1. WTeO₆ in #123, 10 GPa: r²SCAN lattice constant a 3.729 Å, lattice constant c 7.442 Å, D_calc 6.538 g/cm^3, mean nearest-neighbor separation 1.861 Å, shortest bond length from O to its first coordination sphere 1.854 Å, d_max from O to its first coordination shell 1.867 Å
2. cubic perovskite lanthanum aluminium oxide, uniaxial [111] strain of -4.5%: GGA-PBEsol lattice constant a 3.750 Å, D_calc 6.749 g/cm^3, mean nearest-neighbor separation 2.021 Å, shortest bond length from Al to its first coordination sphere 1.875 Å, d_max from Al to its first coordination shell 1.875 Å, average transverse strain 0.988 %; vs measured: unstrained LaAlO3 (cubic, Pm-3m): a = 3.792 Å (cubic cell); unstrained LaAlO3 (pseudocubic perovskite, R-3c): density 6.51 g/cm³ (single crystal, 298 K)
3. In3GaP3Sb in Pmm2: GGA-PBEsol lattice constant a 4.170 Å, b 8.414 Å, lattice constant c 5.896 Å, D_calc 5.048 g/cm^3, mean nearest-neighbor separation 2.502 Å
4. Zr₂V₃W₄Mo in #35, uniaxial [010] strain of +2%: r²SCAN lattice constant a 3.131 Å, b 4.692 Å, lattice constant c 22.05 Å, D_calc 11.96 g/cm^3, mean nearest-neighbor separation 2.613 Å, shortest bond length from V to its first coordination sphere 2.526 Å
5. HfNbV2O8 in P2/m: DFT-LDA lattice constant a 4.611 Å, b 3.010 Å, lattice constant c 9.234 Å, D_calc 6.494 g/cm^3, mean nearest-neighbor separation 1.943 Å, lattice angle β of the conventional cell 90.29 degrees
6. sodium chromium oxide in #12, -1.5% (001) biaxial strain: GGA-PBEsol lattice constant a 4.970 Å, b 2.936 Å, lattice constant c 5.635 Å, D_calc 4.537 g/cm^3, mean nearest-neighbor separation 2.072 Å, shortest bond length from Cr to its first coordination sphere 1.991 Å
7. NbMo in Cmmm, -1.5% biaxial strain in the (100) plane: GGA-PBEsol lattice constant a 3.234 Å, b 4.478 Å, lattice constant c 4.414 Å, D_calc 9.812 g/cm^3, mean nearest-neighbor separation 2.736 Å, shortest bond length from Nb to its first coordination sphere 2.736 Å
8. ZnGaAlO₄ in #74, +1.5% (100) biaxial strain: r²SCAN lattice constant a 5.708 Å, b 5.933 Å, lattice constant c 8.356 Å, D_calc 5.307 g/cm^3, mean nearest-neighbor separation 1.946 Å, shortest bond length from O to its first coordination sphere 1.929 Å
9. Co3NiSi4 in P21, +4.5% biaxial strain in the (100) plane: GGA-PBE lattice constant a 4.309 Å, b 4.659 Å, lattice constant c 9.323 Å, D_calc 6.172 g/cm^3, mean nearest-neighbor separation 2.307 Å, shortest bond length from Co to its first coordination sphere 2.298 Å
10. GeSi₄C₅ in #8, uniaxial [010] strain of +3%: GGA-PBE lattice constant a 10.37 Å, b 3.222 Å, lattice constant c 7.645 Å, D_calc 3.682 g/cm^3, mean nearest-neighbor separation 1.905 Å, shortest bond length from Si to its first coordination sphere 1.886 Å
11. Ru₃MnO₈ in #12, +1.5% (001) biaxial strain: GGA-PBE lattice constant a 9.160 Å, b 6.188 Å, lattice constant c 4.419 Å, D_calc 6.445 g/cm^3, mean nearest-neighbor separation 1.938 Å, shortest bond length from O to its first coordination sphere 1.927 Å
12. Ba₂SrTi₃O₉ in #65, uniaxial [001] strain of -2.25%: GGA-PBE lattice constant a 5.687 Å, b 17.05 Å, lattice constant c 3.904 Å, D_calc 5.702 g/cm^3, mean nearest-neighbor separation 2.142 Å, shortest bond length from Ti to its first coordination sphere 1.952 Å
13. Cd₂ZnSeTe₂ in #44: r²SCAN lattice constant a 4.410 Å, b 4.444 Å, lattice constant c 18.83 Å, D_calc 5.619 g/cm^3, mean nearest-neighbor separation 2.671 Å, shortest bond length from Se to its first coordination sphere 2.538 Å
14. ScLaBiFeO₆ in #146: GGA-PBEsol lattice constant a 5.657 Å, lattice constant c 13.83 Å, D_calc 7.078 g/cm^3, mean nearest-neighbor separation 2.073 Å, shortest bond length from O to its first coordination sphere 1.943 Å, d_max from O to its first coordination shell 2.382 Å
15. Al2AsSb in R3m: GGA-PBEsol lattice constant a 4.188 Å, lattice constant c 20.57 Å, D_calc 3.995 g/cm^3, mean nearest-neighbor separation 2.518 Å, shortest bond length from Sb to its first coordination sphere 2.614 Å, d_max from Sb to its first coordination shell 2.662 Å
16. K2MnNiF8 in P21/c: PBE+U lattice constant a 6.128 Å, b 7.651 Å, lattice constant c 7.675 Å, lattice angle β of the conventional cell 94.60 degrees
17. NbS₂Cl₂ in #12, uniaxial [100] strain of -2.4%: r2SCAN+D3(BJ) lattice constant a 6.098 Å, b 11.19 Å, lattice constant c 6.621 Å, D_calc 3.575 g/cm^3, mean nearest-neighbor separation 2.316 Å, shortest bond length from S to its first coordination sphere 2.000 Å; vs measured: NbS2Cl2 (C2/m): a = 6.278, b = 11.091, c = 6.693 Å (crystal structure determination, on the paper's own axes); unstrained NbS2Cl2 (monoclinic, C2/m): density 3.45 g/cm³ (X-ray density)
18. LiNbO3-type lithium metatantalate, -1% (0001) biaxial strain: GGA-PBE lattice constant a 5.141 Å, lattice constant c 14.01 Å, D_calc 7.327 g/cm^3, mean nearest-neighbor separation 1.947 Å, shortest bond length from Li to its first coordination sphere 2.034 Å, d_max from Li to its first coordination shell 2.299 Å; vs measured: unstrained LiTaO3 (R3c): density 7.4564 g/cm³ (single crystal); unstrained LiTaO3 (rhombohedral, R3c): a = 5.153, c = 13.755 Å
19. Ti₄CoAlN₂ in #187, 3 GPa: r²SCAN lattice constant a 2.936 Å, lattice constant c 12.99 Å, D_calc 5.229 g/cm^3, mean nearest-neighbor separation 2.220 Å, shortest bond length from N to its first coordination sphere 2.066 Å, d_max from N to its first coordination shell 2.087 Å
20. Mg₂GeSiN₄ in #7, 10 GPa: GGA-PBEsol lattice constant a 4.983 Å, b 5.285 Å, lattice constant c 8.141 Å, D_calc 4.014 g/cm^3, mean nearest-neighbor separation 1.816 Å, shortest bond length from Mg to its first coordination sphere 2.015 Å
21. RuRhCo₈ in #156, uniaxial [112̄0] strain of +2%: GGA-PBE lattice constant a 2.569 Å, lattice constant c 20.20 Å, D_calc 9.587 g/cm^3, mean nearest-neighbor separation 2.488 Å, shortest bond length from Rh to its first coordination sphere 2.569 Å, d_max from Rh to its first coordination shell 2.622 Å
22. WMo3S3Te5 in Cm: r2SCAN+rVV10 lattice constant a 27.90 Å, b 3.402 Å, lattice constant c 5.863 Å, D_calc 7.303 g/cm^3, mean nearest-neighbor separation 2.532 Å, lattice angle β of the conventional cell 99.81 degrees
23. coloradoite (mercury(II) telluride): GGA-PBEsol lattice constant a 6.526 Å, D_calc 7.842 g/cm^3, mean nearest-neighbor separation 2.826 Å; vs measured: a = 6.46 Å (coloradoite, cubic), density 8.17 g/cm³
24. Tm₂V₆Mn₂Fe₉ in #166: GGA-PBE lattice constant a 8.668 Å, lattice constant c 11.74 Å